Simulation summary

r²SCAN predicts that tetragonal Fr2NaH3 in I4/mmm, no. 139 has a calculated bandgap energy of 2.84 eV.
r²SCAN+D3(BJ) gives triclinic Hg2AsI2 in P-1, no. 2 (at 6 GPa) a calculated Eg (direct) of 1.537 eV.
TPSS predicts that hexagonal yttrium dialuminide (YAl2) in P6/mmm, no. 191 has an electronic DOS in a window of about ±0.2 eV centered on the Fermi energy of 0.406 states/eV per atom and a ⟨vF⟩ of 5.831 10⁵ m/s.
OFR2 gives tetragonal Mn3Ni2 in P4/mmm, no. 123 (remark: doubtful: it includes the strain energy of another functional's geometry) a heat of formation of -0.06 eV atom⁻¹.
HSE06 predicts that HfZrO4 in Cmmm has a calculated Eg (direct) of 5.281 eV.
Experiment gives Ni2Si (P63/mmc) a volume of 10.22 Å³/atom (diffraction). LDA gives hexagonal dinickel silicide a mean atomic volume of 10.4 A^3/atom.
PET-OMAD-S+D3(BJ) (machine-learned potential) predicts that monoclinic YHTe2 in P21/m, no. 11 has a heat of formation of -0.76 eV atom⁻¹.
LDA predicts that monoclinic Sn3Pb3Si4Ge2 in Cm, no. 8 has a mean atomic volume of 27.0 A^3/atom.